Simulation summary

Q: What does PET-OMAD-S (machine-learned potential) give for monoclinic Zn₂BeMg₃S₆ (#8)?
A: The formation enthalpy is -1.13 eV atom⁻¹.

Q: What does PBEsol+DMFT give for trigonal Al₃PtNi₂ (#156) (ε_biax = +1% in the (101̄0) plane, all other strains zero)?
A: The calculated Eg is 0.00 eV.

Q: What does DFT-r2SCAN give for orthorhombic Sc₂S₃ (#70) (P = 1 GPa)?
A: The atomic volume is 21.0 Å^3/atom.

Q: What does TASK give for monoclinic RaN₂ (#15) (ε_biax = +1.5% in the (010) plane, all other strains zero)?
A: The D(E) averaged from about 0.2 eV below to about 0.2 eV above EF is 0.617 states/eV per atom.

Task: estimate the PET-OMat-S (machine-learned potential) result for monoclinic SnCu₄Pt₃ (#12).
Answer: G_Hill 47.58 GPa, Young's modulus (Voigt–Reuss–Hill average) 130.1 GPa, isotropic Poisson ratio (VRH) 0.367, polycrystalline longitudinal sound velocity 4.058 km/s, shear sound speed (polycrystalline) 1.862 km/s and θD from the mean sound velocity 256.2 K

Task: estimate the DFT-HSE06 result for La2FeO4 (Fmmm).
Answer: calculated Eg 0.00 eV

Q: What does DFT-r2SCAN give for orthorhombic Al₃Cu₃MoNb (#25) ([001] axis strained uniaxially by -1.2%)?
A: The a-axis lattice constant is 3.817 angstrom, the b-axis lattice constant is 3.919 angstrom, the unit-cell edge length c is 7.576 angstrom, the calculated density is 6.747 g/cm³, the mean nearest-neighbour distance is 2.622 angstrom and the minimum first-shell coordination distance d_min of Al is 2.562 angstrom.

Task: estimate the DFT-PBEsol result for monoclinic Ti₂AgLi₃Cs₄Te₈ (#5) (ε_biax = +2% in the (001) plane, all other strains zero).
Answer: effective mass of electrons 1.89 mₑ

Q: What does EV93 give for monoclinic Sn₂TiIn₃O₆ (#12)?
A: The D(E) averaged from about 0.4 eV below to about 0.4 eV above EF is 0.168 states/eV per atom.

Task: estimate the PET-OMAD-S (machine-learned potential) result for rhombohedral Pd₃Te₈ (#148) ([0001] axis strained uniaxially by +0.8%).
Answer: atomic volume 24.7 Å^3/atom

Q: What does MACE-MPA-0 (machine-learned potential) give for tetragonal Pt₈Hf (#139)?
A: The C44 is 92.24 GPa, the isotropic Poisson ratio (VRH) is 0.365, the polycrystalline longitudinal sound velocity is 4.096 km/s, the shear sound speed (polycrystalline) is 1.888 km/s and the θD from the mean sound velocity is 251.2 K.

Task: estimate the DFT-r2SCAN result for Fe6Co2MnNi (P4mm) (P4mm order with 14% unlike pairs).
Answer: D(E) averaged from about 0.4 eV below to about 0.4 eV above EF 0.646 states/eV per atom, spin polarisation near the Fermi level -55.94 %, highest spin magnetic moment among all atomic sites 3.376 Bohr magnetons and configurational energy relative to the ordered P4mm structure containing 0% unlike pairs 13.43 meV atom⁻¹

Task: estimate the PET-OMAD-S (machine-learned potential) result for monoclinic AlRbP (#12) ([010] axis strained uniaxially by -1.6%).
Answer: strain energy 1.195 meV atom⁻¹ and uniaxial stress (+ tensile, − compressive) -0.971 GPa

Q: What does DFT-HSE06 give for orthorhombic Mn₂Co₃Fe₃ (#69)?
A: The calculated Eg is 0.00 eV.

Task: estimate the DFT-PBEsol result for trigonal AlInPAs (#156).
Answer: calculated Eg 1.17 eV

Q: What does r2SCAN+D3(BJ) give for monoclinic C₄H₈N₂OS (#14)?
A: The lowest ω_opt(Γ) (< 0 if imaginary) is 31.06 1/cm.

Q: What does HISS give for tetragonal NbTiZrSb (#139)?
A: The D(E) averaged from about 0.2 eV below to about 0.2 eV above EF is 0.465 states/eV per atom.

Q: What does TM give for monoclinic Sn₂MoS₄Se₂ (#12)?
A: The magnetic moment is 0.20 μB/atom.

Q: What does rev-vdW-DF2 give for monoclinic V₂W₂S₅Te₃ (#6) (ε_biax = -2.25% in the (100) plane, all other strains zero)?
A: The D(E) averaged from about 0.4 eV below to about 0.4 eV above EF is 0.581 states/eV per atom, the strain energy is 7.866 meV atom⁻¹ and the mean in-plane stress (negative in compression) is -2.740 GPa.

Q: What does DFT-HSE06 give for hexagonal CdPb₄Te₅ (#187) (remark: doubtful: it includes the strain energy of another functional's geometry)?
A: The formation enthalpy is -0.35 eV atom⁻¹.

Q: What does HSE12 give for tetragonal CoPd₂Re (#139)?
A: The D(E) averaged from about 0.2 eV below to about 0.2 eV above EF is 0.477 states/eV per atom and the average electron speed at the Fermi level is 5.776 10⁵ m/s.

Task: estimate the DFT-r2SCAN result for trigonal CaSrNI (#164) (P3m1 ordering, 50% unlike pairs).
Answer: total-energy difference E − E(ordered P63mc) 0.392 meV atom⁻¹

Q: What does DFT-r2SCAN give for B19 PtV?
A: The a-axis lattice constant is 4.382 angstrom, the b-axis lattice constant is 2.683 angstrom, the unit-cell edge length c is 4.781 angstrom, the calculated density is 14.54 g/cm³ and the mean nearest-neighbour distance is 2.666 angstrom.
As measured, PtV (Pmma) has a = 4.413, b = 2.693, c = 4.767 Å (X-ray powder diffraction, on the paper's own axes).

Task: estimate the WC result for cubic AlCoIrTi (#216).
Answer: calculated Eg 0.00 eV

Task: estimate the DFT-PBEsol result for TaPt (Pmma).
Answer: shear sound speed (polycrystalline) 2.491 km/s and θD from the mean sound velocity 329.3 K

Q: What does rVV10 give for monoclinic Sn₂GeZnO₄ (#6)?
A: The effective mass of electrons is 0.42 mₑ.

Task: estimate the DFT-PBEsol result for orthorhombic Co₂TaY₂ (#71) (under biaxial strain of -1.5% in the (001) plane).
Answer: D(E) averaged from about 0.2 eV below to about 0.2 eV above EF 0.921 states/eV per atom, strain energy 6.578 meV atom⁻¹ and mean in-plane stress (negative in compression) -3.701 GPa

Task: estimate the rMS-RPBEl result for cubic SrVO3 (Pm-3m) (+2.25% shear strain between [110] and [001]).
Answer: magnetic moment 0.20 μB/atom

Q: What does MACE-MPA-0 (machine-learned potential) give for KSc2NbO6 (R3)?
A: The lowest ω_opt(Γ) (< 0 if imaginary) is 121.0 1/cm.

Q: What does WC give for trigonal Ti₂WTa₃C₆ (#164) ([112̄0] axis strained uniaxially by +1%)?
A: The D(E) averaged from about 0.4 eV below to about 0.4 eV above EF is 0.335 states/eV per atom.

Q: What does DFT (LDA) give for cubic Rh₂MnMg (#225) (lattice fixed to that of MgTaRh₂)?
A: The calculated Eg is 0.00 eV.

Q: What does DFT-HSE06 give for trigonal MnBa₃Sb₂O₆ (#164) (P = 9 GPa)?
A: The calculated Eg is 0.00 eV.